First-principles data

compound & symmetry & case & theory & remark & result & measured \\
\hline
tetragonal CdTeMoO$_{6}$ & P$\bar{4}$2$_{1}$m & freestanding sheet, number of layers: 2 & PBE+D3(BJ) & - & cleavage energy E$_{cl}$ 0.53 J m-2 & - \\
Ba2LaTaO6 & C2/m & (010) surface, 9.2 Å film & PBE & - & E$_{vac}$ − E$_{VBM}$ 5.02 eV & - \\
orthorhombic germanium monosulfide & Pnma & freestanding sheet, 1 ML & rev-vdW-DF2 & - & mean distance to the closest neighbouring atom 2.416 Å; geometric thickness (center to center of the outermost atoms) 2.595 Å; unit-cell edge length a 3.670 Å; b lattice parameter 4.333 Å & - \\
orthorhombic lithium metagermanate (Li$_{2}$GeO$_{3}$) & Cmc2$_{1}$ & - & LDA & - & E$_{form}$ -2.20 eV per atom & - \\
orthorhombic Li$_{2}$VAlO$_{4}$ & Pmmn & - & PBE & - & maximum local spin moment 2.059 μ_B & - \\
cubic spinel germanium nitride & - & Ga on the Ge site (4-fold site), 1-in-12 replacement & r2SCAN & doubtful: it includes the strain energy of another functional's geometry & ΔE$_{sub}$ 0.71 eV & - \\
B3 magnesium selenide (110) surface & - & t$_{film}$ = 10.5 Å & rSCAN & - & electron affinity 3.18 eV & - \\
InGaAl₂Sb₄ & I-42m & - & r2SCAN & - & maximum zone-centre phonon frequency ω$_{max}$ of the modelled cell 320.2 cm-1; formation energy referenced to the P$\bar{4}$m2 phases of GaAlSb$_{2}$ and InAlSb$_{2}$ -0.675 meV/atom & - \\
quartz (silica) & P3$_{2}$21 & - & r²SCAN+D3(BJ) & - & theoretical bandgap 6.59 eV & band gap 8.9 eV (α-quartz) \\
trigonal Hf$_{2}$ZrCN$_{2}$ & P3m1 & neutral Hf-site vacancy (next to 3 C and 3 N), 24-atom simulation cell, with respect to the elemental phases & BLYP & doubtful: it includes the strain energy of another functional's geometry & formation energy E$_{f}$ 3.47 eV & - \\
CdPb3S2Se2 & I4/mmm & - & PBEsol & - & compression modulus 59 GPa & - \\
trigonal NiTeSe (11$\bar{2}$0) surface & P3m1 & t$_{film}$ = 5.6 Å & r2SCAN & - & vacuum work function 4.83 eV & - \\
CdAs & Pbca & (001) surface, 4.1 Å film & LDA & - & theoretical lowest direct bandgap 1.302 eV & - \\
monoclinic YSc$_{2}$InN$_{4}$ & C2/m & - & PW91 & - & theoretical bandgap 0.97 eV & - \\
Pd & Fm-3m & Cu substituting for Pd, 3.7% Cu & WC & doubtful & D(E) averaged from about 0.4 eV below to about 0.4 eV above E$_{F}$ 1.530 states/eV per atom & - \\
Ga2AlN3 & P3m1 & - & PBE & - & theoretical largest spacing between adjacent energy levels near the Fermi level 2.186 eV; theoretical energy separation between the highest filled and lowest empty states 2.186 eV & Ga2AlN3 (alloy, P63mc): band gap 4.09 eV (film, photoluminescence peak) \\
tetragonal Ga$_{3}$N$_{2}$As & I$\bar{4}$m2 & - & PBE+D3 & - & D(E) averaged from about 0.2 eV below to about 0.2 eV above E$_{F}$ 0.098 states/eV per atom & - \\
PdAu & - & slab model of the (110) surface, ~10 Å thick ({100} of the parent cubic lattice) & PBEsol & - & vacuum work function 5.46 eV & - \\
trigonal potassium oxide (K$_{2}$O) & P$\bar{3}$ & (0001) surface plane, t$_{film}$ = 9.1 Å & PBE & - & mean distance to the closest neighbouring atom 2.629 Å; film thickness (nucleus to nucleus) 8.950 Å; smallest interatomic separation 2.627 Å & - \\
InGaTe2 & - & neutral In vacancy (site 2 of 2) in a sheet, 36-atom cell, from the pure elements & MACE-MPA-0 (machine-learned potential) & - & formation energy E$_{f}$ 2.21 eV & - \\
wurtzite gallium arsenide & - & - & PBEsol & - & theoretical bandgap 0.36 eV & GaAs (phase not stated): band gap 1.4 eV (direct, absorption edge) \\
tetragonal CrTiN$_{2}$ (110) surface & P4/mmm & t$_{film}$ = 4.2 Å & PBEsol & - & mean distance to the closest neighbouring atom 1.972 Å; film thickness (nucleus to nucleus) 2.286 Å; smallest interatomic separation 1.954 Å & - \\
gallium nitride (GaN) & - & slab model of the (10$\bar{1}$0) surface, thickness of about 14 Å, with substitution of the outermost Ga by In & HSE06@PBE & - & theoretical lowest direct bandgap 1.580 eV & - \\
orthorhombic CoFe & Cmmm & - & PBEsol & - & atomic volume 10.9 Å^3/atom & CoFe (Pm-3m): volume 11.66 Å³/atom (diffraction) \\
rhombohedral MgZnSiGeO$_{6}$ & R3 & - & rigid-ion Morse (force field) & - & atomic volume 9.5 Å^3/atom & - \\
ordered MgS$_{0.25}$Se$_{0.25}$Te$_{0.5}$ & Amm2 & I-on-S substitution, 1/4 substitution & PBEsol & - & ΔE$_{sub}$ 1.88 eV & - \\
tetragonal ordered Zr$_{0.5}$Ti$_{0.5}$O$_{2}$ (100) surface & I$\bar{4}$m2 & t$_{film}$ = 7.8 Å & LDA & - & E$_{vac}$ − E$_{VBM}$ 7.19 eV & - \\
L12-ordered Fe$_{3}$Pt (111) surface & - & t$_{film}$ = 4.2 Å & PBEsol & - & D(E) averaged from about 0.2 eV below to about 0.2 eV above E$_{F}$ 1.270 states/eV per atom; spin polarization near the Fermi level -63.48 %; maximum local spin moment 2.774 μ_B & - \\
orthorhombic ordered PtGe$_{0.5}$Si$_{0.5}$ (100) surface & Pmma & t$_{film}$ = 5.0 Å & PBE & - & D(E) averaged from about 0.2 eV below to about 0.2 eV above E$_{F}$ 0.169 states/eV per atom & - \\
beta-TaNO (001) surface & - & t$_{film}$ = 10.3 Å & PBE0@PBE & - & theoretical lowest direct bandgap 3.863 eV & bulk TaNO (P21/c): smallest direct gap 2.67 eV (powder, optical) \\
Ga2Al3P3As2 & R3m & (11-20) surface, 5.9 Å film & PET-MAD-S 1.6 (machine-learned potential) & - & surface energy σ 0.91 J m-2 & - \\
gallium phosphide (GaP) & - & (110) surface plane, t$_{film}$ = 11.7 Å & GLLB-SC & - & theoretical bandgap 2.16 eV & bulk GaP (cubic, F-43m): band gap 2.26 eV (300 K) \\